DFT results

formula & space group & case & method & remark & result & experimental value \\
\hline
CsTlPb$_{2}$F$_{6}$ & R3, No. 146 & biaxially strained by -0.5% in the (0001) plane & GGA-PBE & - & average volume per atom 22 Å^3/atom & - \\
Mg$_{2}$ZnCd$_{3}$SSe$_{5}$ & P3m1, No. 156 & - & GGA-PBE & - & formation energy per atom -0.8 eV per atom & - \\
BiVAs$_{2}$Cl$_{2}$ & Pm, No. 6 & with the lattice vectors of LuVAs$_{2}$Cl$_{2}$ & PBE+D3(BJ) & - & total magnetic moment per atom 0.3 μ_B/atom & - \\
Hf3GeSi2N8 & Pm & - & PET-OMAD-S (machine-learned potential) & - & formation energy per atom -1.1 eV per atom & - \\
ZrSnTe$_{4}$ & - & sheet & GGA-PBE & - & work function 5.3 eV & - \\
Pb$_{3}$ZrTi$_{2}$O$_{9}$ & Cmm2, No. 35 & - & MACE-MPA-0 (machine-learned potential) & - & formation energy per atom -2.5 eV per atom & - \\
PtPd3Ge2Si2 & Pm & +6.75% shear strain between [010] and [001] & MACE-MPA-0 (machine-learned potential) & - & strain energy per atom 12.05 meV/atom; σ$_{shear}$ 3.653 GPa & - \\
SiO$_{2}$ & Pnma, No. 62 & - & GGA-PBE & doubtful: it includes the strain energy of another functional's geometry & E − E$_{anatase}$ -44.88 meV/atom & - \\
Sn5MgO6 & P4mm & +2.25% biaxial strain in the (001) plane & PET-OMAD-S+D3(BJ) (machine-learned potential) & - & average volume per atom 16 Å^3/atom & - \\
Cr$_{2}$MoO$_{9}$ & P4/mmm, No. 123 & - & GGA-PBE & - & formation energy per atom -1.5 eV per atom & - \\
MgNi$_{2}$In & Fm-3m, No. 225 & with the lattice vectors of MgAg$_{2}$In & GGA-PBEsol & - & total magnetic moment per atom 0.0 μ_B/atom & - \\
InGaTe$_{2}$ & P-6m2, No. 187 & - & PBE+D3(BJ) & - & average volume per atom 32 Å^3/atom & - \\
HfN & P-6m2 & - & PW91 & - & electronic DOS in a window of about ±0.2 eV centered on the Fermi energy 0.787 states/eV per atom; average Fermi velocity 3.351 10⁵ m/s & - \\
fluorite-type LuH2 & Fm-3m & - & r2SCAN meta-GGA & - & average volume per atom 10 Å^3/atom & volume 10.62 Å³/atom (diffraction) \\
GeSb2S4 & - & sheet & r2SCAN+rVV10 & - & calculated lowest direct bandgap 0.509 eV & - \\
h-BN & - & -0.8% uniaxial deformation along [11-20] & rev-vdW-DF2 & without LO-TO splitting & highest Γ-point phonon frequency 1368 cm⁻¹ & unstrained BN (hexagonal, AA' stacking, P63/mmc): highest zone-centre phonon 1367 cm⁻¹ (infrared spectroscopy) \\
anatase-type ZrO2 & I41/amd & - & DFT-LDA & - & formation energy per atom -3.8 eV per atom & ZrO2 (phase not stated): formation enthalpy -1084.4 kJ/mol \\
Pb2TeS & R-3m & - & PET-OMat-S (machine-learned potential) & - & bulk modulus 40 GPa & - \\
Ti$_{4}$C$_{3}$N & Pm-3m, No. 221 & - & PET-MAD-S 1.6 (machine-learned potential) & - & G$_{Hill}$ 182.0 GPa; isotropic Young's modulus in the Voigt–Reuss–Hill (VRH) scheme 441.1 GPa; C11 530.9 GPa; C12 117.2 GPa; C44 167.1 GPa & - \\
Ag2ZnSnS4 & Pmn21 & - & r2SCAN+D3(BJ)-ATM & - & formation energy per atom -0.5 eV per atom & - \\
Bi$_{2}$Se & P-3m1, No. 164 & - & r2SCAN+D3(BJ) & - & a-axis length 4.199 Å; lattice parameter c 24.25 Å; volumetric mass density 8.911 g/cm^3; average distance from each atom to its closest neighbor 3.001 Å; minimum first-shell distance around Bi 2.934 Å; longest Bi bond length in the first coordination shell 3.421 Å & - \\
PbGe$_{2}$C & P3m1, No. 156 & - & DFT-LDA & - & electronic DOS in a window of about ±0.2 eV centered on the Fermi energy 0.460 states/eV per atom; average Fermi velocity 5.542 10⁵ m/s & - \\
LaFeO$_{3}$ & Pm-3m, No. 221 & - & GGA-PBEsol & - & total magnetic moment per atom 0.5 μ_B/atom & LaFeO3 (orthorhombic perovskite, Pnma): saturation moment per atom 0.0088 μB (single crystal, in a saturating field, weak ferromagnetic moment of canted antiferromagnet) \\
MgGeN$_{2}$ & R3m, No. 160 & - & r2SCAN meta-GGA & - & average volume per atom 12 Å^3/atom & - \\
Ba$_{2}$ScNbO$_{6}$ & P4/mmm, No. 123 & uniaxial [110] strain of +1%, laterally clamped & SevenNet-0 (machine-learned potential) & - & strain energy per atom 1.164 meV/atom; tension-positive uniaxial stress 2.545 GPa & - \\
AlB3N4 & P-43m & +4.5% uniaxial strain along [111], other dimensions held & SevenNet-0 (machine-learned potential) & - & strain energy per atom 24.68 meV/atom; tension-positive uniaxial stress 23.73 GPa & - \\
CuAlCl4 & P2/m & +1.2% uniaxial strain along [100] & PBE+D3(BJ) & - & average volume per atom 21 Å^3/atom & unstrained CuAlCl4 (Pna21): volume 25.06 Å³/atom (293 K, diffraction) \\
PtNiCu$_{2}$ & R-3m, No. 166 & - & GGA-PBEsol & doubtful & electronic DOS in a window of about ±0.2 eV centered on the Fermi energy 0.684 states/eV per atom & - \\
RuCo$_{3}$Si$_{8}$ & Cmmm, No. 65 & biaxially strained by -0.75% in the (001) plane & GFN1-xTB (tight binding) & - & strain energy per atom 0.924 meV/atom; mean in-plane stress (negative in compression) -1.373 GPa & - \\
PbSrTi$_{2}$O$_{6}$ & P4mm, No. 99 & - & r2SCAN meta-GGA & doubtful & hole effective mass m$_{h}$* harmonically averaged over directions 1.552 m₀ & - \\
Al5GaN6 & P31m & -4.5% uniaxial strain along [0001] & HSE06@PBE & - & calculated band gap E$_{g}$ 5.0 eV & - \\
gray As & - & - & PET-OMAD-S (machine-learned potential) & - & average volume per atom 21 Å^3/atom & volume 21.53 Å³/atom (diffraction) \\